BEEF-vdW predicts that Cu2MnSiS4 (I-42m) has a volume of 19.0 Å³ per atom.
DFT-HSE06 predicts that Mg2ZnO3 (Cmc21) has a volume of 11.9 Å³ per atom.
DFT-PBEsol gives BaLaZn2Si2 (P-3m1) a volume of 23.7 Å³ per atom.
DFT-HSE06 predicts that orthorhombic perovskite ScAlO3 has a volume of 9.2 Å³ per atom. Measurements on it find a volume of 9.30 Å³/atom (293 K, diffraction).
MACE-MPA-0 (machine-learned potential) gives Ir2PtNiAl4 (P4mm) a volume of 13.5 Å³ per atom.
DFT-r2SCAN predicts that zincblende BeSe has a volume of 17.2 Å³ per atom.
DFT-r2SCAN gives Pd5Se (P-1) a volume of 15.4 Å³ per atom.
DFT-r2SCAN gives Hf2IrSi2 (P4/mbm) a volume of 16.1 Å³ per atom.
DFT-PBEsol predicts that rocksalt GaTe (Fm-3m) has a volume of 24.5 Å³ per atom. In the lab, GaTe (C2/m) shows a volume of 29.94 Å³/atom (diffraction).
DFT-PBEsol gives Ga2SbS4 (I4/m) a volume of 22.5 Å³ per atom.
r2SCAN+SOC predicts that Sc2NbZn (P4/mmm) has a volume of 19.5 Å³ per atom.
MACE-MPA-0+D3(BJ) (machine-learned potential) gives InGa5Te4S2 (Cm) a volume of 27.7 Å³ per atom.
r2SCAN+D3(BJ) predicts that IrAl3 (P42/mnm) has a volume of 16.9 Å³ per atom.
PET-MAD-S 1.6 (machine-learned potential) gives Ta2W6NbMo (Amm2) a volume of 16.5 Å³ per atom.
DFT-r2SCAN predicts that Ga5Al2N5As2 (Cm) has a volume of 13.8 Å³ per atom.
MACE-MPA-0 (machine-learned potential) predicts that Pd4Bi3 (I4/mmm) has a volume of 20.6 Å³ per atom.
PET-OMat-S (machine-learned potential) gives CeFe2Ge2 (I4/mmm) a volume of 16.6 Å³ per atom.
PET-MAD-S 1.6 (machine-learned potential) gives Sc3AsS (P21/m) a volume of 20.4 Å³ per atom.
DFT-r2SCAN gives Ti3Mo2Pt (Cmmm) a volume of 15.5 Å³ per atom.
PET-MAD-S 1.6+D3(BJ) (machine-learned potential) predicts that K2Sn3Te5 (C2/m) has a volume of 35.7 Å³ per atom.
DFT-PBEsol gives BiTeS (C2/m) a volume of 29.5 Å³ per atom.
DFT-r2SCAN predicts that CaGeSeO6 (P312) has a volume of 11.6 Å³ per atom.
DFT-PBEsol predicts that Pb3SnS2Se2 (P4/mmm) has a volume of 26.6 Å³ per atom.
DFT-PBEsol gives FrNa2SbS4 (I-42m) a volume of 30.0 Å³ per atom.
r2SCAN+D3(BJ)+SOC predicts that Ir2PdGa3 (P4/mmm) has a volume of 13.9 Å³ per atom.
DFT-PBEsol gives Zr2Sc4CoBi2 (Amm2) a volume of 21.5 Å³ per atom.
PET-OMat-S (machine-learned potential) gives Pt2Ni3B2 (C2/m) a volume of 10.7 Å³ per atom.
PET-OMat-S (machine-learned potential) gives Fe2TlSe2 (I4/mmm) a volume of 20.9 Å³ per atom.
PET-OMat-S (machine-learned potential) gives Mn5Co6Ge (Immm) a volume of 11.5 Å³ per atom.
r2SCAN+rVV10 predicts that MgV2O6 (C2/c) has a volume of 13.3 Å³ per atom. In experiments on MgV2O6 (C2/m), the volume is 11.28 Å³/atom (diffraction).
r2SCAN+rVV10 gives MgCu5 (C2/m) a volume of 12.3 Å³ per atom.
PET-OMat-S+D3(BJ) (machine-learned potential) predicts that Ag2CdSnS3Se (Cm) has a volume of 24.9 Å³ per atom.